1. rhombohedral In2Ga2AsBi3 in R3m, No. 160: MACE-MPA-0+D3(BJ) (machine-learned potential) stiffness matrix element C44 13.04 GPa, VRH Poisson's ratio 0.363, polycrystalline longitudinal sound velocity 3.145 km s⁻¹, transverse wave speed c_T in a polycrystalline solid 1.459 km s⁻¹, elastic Debye temperature θ_D 153.6 K
2. omega-phase Ti, +1.6% (11-20) biaxial strain, out-of-plane dimension fixed: DFT (LDA) density of states within about 0.2 eV of the Fermi energy 0.996 states/eV per atom, strain energy per atom 7.467 meV/atom, mean in-plane normal stress in the tension-positive convention 4.565 GPa
3. monoclinic NiFe in C2/m, No. 12, uniaxial [010] strain of +1.5%: PW91 density of states within about 0.2 eV of the Fermi energy 0.958 states/eV per atom, ⟨v_F⟩ 2.631 10⁵ m/s, DOS spin polarization near E_F -64.90 %, maximum site-projected spin moment 2.570 Bohr magnetons [lab value: unstrained Fe0.5Ni0.5 (alloy, Fm-3m): ordered moment 2.6 μB (for Fe, neutron diffraction and magnetometry)]
4. hexagonal La5Sn3 in P63/mcm, No. 193: DFT-r2SCAN average volume per atom 34.7 Å³/atom
5. rhombohedral Ga5AlAs3Sb3 in R3, No. 146: revPBE density of states within about 0.4 eV of the Fermi energy 0.038 states/eV per atom
6. InSe in P63mc: DFT (LDA) density of states within about 0.2 eV of the Fermi energy 0.401 states/eV per atom
7. monoclinic WPtS4 in P2/m, No. 10: vdW-DF-cx average volume per atom 18.3 Å³/atom
8. cubic PbTiO3, Pmmm prior to relaxation: TPSS (remark: doubtful: it includes the strain energy of another functional's geometry) energy difference ΔE with respect to the Pm-3m phase -0.02 meV/atom
9. β-CoSO4: PBE+U lattice constant a 8.673 Å, lattice parameter b 6.788 Å, unit cell dimension c 4.816 Å [lab value: a = 8.624, b = 6.715, c = 4.744 Å (diffraction, on the paper's own axes)]
10. tetragonal Si5C in I-4m2, No. 119, uniaxial [001] strain of +2%: DFT-PBEsol average volume per atom 16.5 Å³/atom
11. orthorhombic SrZrSi2 in Amm2, No. 38, (001)-plane biaxial strain: -0.5%: DFT-PBEsol lattice constant a 3.752 Å, lattice parameter b 4.025 Å, unit cell dimension c 11.57 Å, D_calc 4.468 g/cm^3, average distance from each atom to its closest neighbor 2.660 Å, shortest Zr–neighbor distance in the first coordination shell 2.781 Å
12. trigonal MgZnTe2 in P3m1, No. 156: DFT-PBEsol computed minimum direct energy gap 1.363 eV
13. K2TaNbO6 in P4/mmm: HSE06@PBE computed minimum direct energy gap 3.833 eV
14. trigonal GaInAsSb in P3m1, No. 156: DFT-PBEsol average volume per atom 28.3 Å³/atom
15. monoclinic Al2GeSiO7 in Cm, No. 8: revPBE (remark: doubtful: it includes the strain energy of another functional's geometry) E_form -2.35 eV atom⁻¹
16. Ni3Au2CuSn6 in P-3m1: revPBE E_form -0.06 eV atom⁻¹
17. hexagonal TiZrN2 in P-6m2, No. 187: PET-OMAD-S (machine-learned potential) softest optical mode frequency at q = 0 (negative if unstable) 200.3 cm^-1
18. In2GaAlO6 in R3: DFT-PBEsol computed minimum direct energy gap 2.148 eV
19. tetragonal In2SbBi in P4mm, No. 99, +2.4% (110) biaxial strain, out-of-plane dimension fixed: PBE+D3(BJ) (remark: doubtful) density of states within about 0.2 eV of the Fermi energy 0.332 states/eV per atom, strain energy per atom 9.063 meV/atom
20. Na3Li2Cl5 in C2/m: WC electron effective mass 0.42 m_e
21. trigonal CdHgTe2 in P3m1, No. 156, uniaxial [11-20] strain of -2%: DFT-PBEsol softest optical mode frequency at q = 0 (negative if unstable) 22.32 cm^-1
22. tetragonal MgZn4S5 in I-4m2, No. 119: DFT (LDA) (remark: doubtful) softest optical mode frequency at q = 0 (negative if unstable) 62.71 cm^-1
23. WMoSe3Te, 2D sheet: DFT-PBEsol computed minimum direct energy gap 1.359 eV
24. tetragonal Mg2AgSn2 in I41/amd, No. 141: DFT-PBE density of states within about 0.2 eV of the Fermi energy 0.418 states/eV per atom